PET-OMat-S (machine-learned potential) run on L12-ordered Fe3Pt, under 3 GPa pressure finished: volume = 13 Å³/atom; vs experiment: Fe3Pt (Pm-3m) at ambient pressure: volume = 14.49 Å³/atom (diffraction)
SevenNet-0 (machine-learned potential) run on trigonal TaNbVN3 (tantalum niobium vanadium nitride) (space group P3m1), (0001)-plane biaxial strain: +2.4% finished: volume = 11 Å³/atom
CHGNet 0.3.0 (machine-learned potential) run on trigonal HfO4Si (space group P-3m1), under 2 GPa pressure finished: volume = 22 Å³/atom; vs experiment: HfO4Si (I41/amd) at ambient pressure: volume = 10.73 Å³/atom (diffraction)
PBEsol run on tetragonal Pb3SnRu2O9 (lead tin ruthenium oxide) (space group P4/mmm), (100)-plane biaxial strain: -2% finished: volume = 12 Å³/atom
PET-OMat-S (machine-learned potential) run on rhombohedral VF3 (vanadium fluoride) (space group R-3c) finished: volume = 14 Å³/atom; vs experiment: volume = 12.95 Å³/atom (diffraction)
PBEsol run on GeSi3 (space group Pmn21) finished: volume = 21 Å³/atom
PBEsol run on orthorhombic AsGaInSb (space group Pmm2), (100)-plane biaxial strain: +1.2% finished: volume = 29 Å³/atom
PET-OMAD-S (machine-learned potential) run on norsethite BaC2MgO6 (space group R-3c), under 12 GPa pressure finished: volume = 11 Å³/atom; vs experiment: BaC2MgO6 (R32) at ambient pressure: volume = 12.21 Å³/atom (diffraction)
WC run on CsCl-type TlY finished: volume = 26 Å³/atom; vs experiment: volume = 26.39 Å³/atom (diffraction)
PET-OMAD-S+D3(BJ) (machine-learned potential) run on Cd2Zn3Se4Te (space group Imm2), -1.5% biaxial strain in the (001) plane finished: volume = 25 Å³/atom
MEAM (force field) run on CoNi3Al4 (space group Im-3m), +1% biaxial strain in the (001) plane finished: volume = 12 Å³/atom
PET-OMAD-S (machine-learned potential) run on In5GaBi6 (space group P-4m2) finished: volume = 28 Å³/atom
PBEsol run on hexagonal CoPd intermetallic (space group P-6m2) finished: volume = 13 Å³/atom
PBEsol run on WCo3PtNi3 (space group P-4m2) finished: volume = 11 Å³/atom
PET-OMat-S (machine-learned potential) run on hexagonal CdS, (0001)-plane biaxial strain: -2.4% finished: volume = 25 Å³/atom; vs experiment: unstrained CdS (P63mc): volume = 25.12 Å³/atom (diffraction)
PBEsol run on GdOs3Pb2 (space group P6/mmm), at 3 GPa finished: volume = 20 Å³/atom